| formula | space group | functional | result | measured |
|---|---|---|---|---|
| CuLaO$_3$ | Pnma, no. 62 | DFT (r2SCAN) | magnetic moment per atom 0.40 μ_B/atom | - |
| NaCa2N | P63/mmc | DFT (r2SCAN) | cell volume per atom 26.8 Å³/atom | - |
| BaRh | R$\bar{3}$m, no. 166 | DFT (r2SCAN) | cell volume per atom 36.5 Å³/atom | - |
| BiN$_2$Th$_2$ | I4/mmm, no. 139 | r2SCAN+rVV10, from the optical spectrum | conduction-electron plasma energy 4.03 eV | - |
| AuCsO | Cmcm, no. 63 | r2SCAN+rVV10 | cell volume per atom 29.1 Å³/atom | AuCsO (I4/mmm): volume 26.54 Å³/atom (diffraction) |
| ScZrPS | P4/mmm | DFT (r2SCAN) | cell volume per atom 18.2 Å³/atom | - |
| O$_8$SnZn$_6$ | Fm$\bar{3}$m, no. 225 | DFT (r2SCAN) | ρ 6.65 g/cm³; energy relative to the most stable decomposition products 139 meV per atom; atomization energy per atom 3.87 eV/atom | - |
| Cl$_4$InK | Cmcm, no. 63 | DFT (r2SCAN) | magnetic moment per atom 0.00 μ_B/atom | - |